Computed values

| crystal | symmetry | system | functional | atomic volume [Å3/atom] | observed |
|---|---|---|---|---|---|
| La$_2$YCuO$_5$ | C2/m, #12 | - | r²SCAN | 17 | - |
| Nb$_2$SeS$_2$ | P6$_3$22, #182 | - | r2SCAN+rVV10 | 19 | - |
| LiNbFe$_2$P$_2$ | P2$_1$/m, #11 | - | r²SCAN | 13 | - |
| Sr$_2$ScO$_3$ | I4mm, #107 | - | r²SCAN | 18 | - |
| HfTaMoSe$_6$ | C2, #5 | - | r2SCAN+rVV10 | 23 | - |
| WSeF$_2$ | Cmme, #67 | - | r2SCAN+U+rVV10 | 17 | - |
| ZnIn2SnSb4 | Pc | - | r2SCAN+rVV10 | 33 | - |
| Bi2GeSe5 | C2/c | - | r2SCAN+rVV10 | 29 | - |
| Li2MnC2O7F | P-1 | - | r2SCAN+U | 10 | - |
| FeBeSi | P6$_3$/mmc, #194 | - | r²SCAN | 10 | - |
| MoAl | P4/nmm, #129 | without spin polarization | r²SCAN | 15 | - |
| Sc$_4$N | P2/m, #10 | - | r²SCAN | 20 | - |
| OsVO4 | I41md | - | r2SCAN+U | 10 | - |
| VRhGa$_2$ | P4/nmm, #129 | - | r²SCAN | 14 | - |
| Ti$_2$Fe$_3$Si | P6$_3$/mmc, #194 | - | PBEsol | 12 | - |
| Mg$_2$NiP$_2$ | I-4m2, #119 | - | r2SCAN+rVV10 | 19 | - |
| CuZnCoFeS$_4$ | P2, #3 | - | r2SCAN+rVV10 | 18 | - |
| OsSe6 | C2/m | - | r2SCAN+rVV10 | 23 | - |
| Mg$_2$BeSi$_3$N$_6$ | Pna2$_1$, #33 | - | r²SCAN | 10 | - |
| MnFe$_2$IrO$_6$ | R-3, #148 | - | r2SCAN+U | 11 | - |
| kotoite (magnesium orthoborate) | - | - | r²SCAN | 9 | volume 9.29 Å³/atom (diffraction) |
| dolomite-type BaTi(BO3)2 | R-3 | - | r2SCAN+rVV10 | 12 | volume 11.92 Å³/atom (diffraction) |
| MoGe$_3$P$_5$ | P-1, #2 | - | r2SCAN+rVV10 | 18 | - |
| Fe2Co4AlGe | Amm2 | no spin | r²SCAN | 11 | - |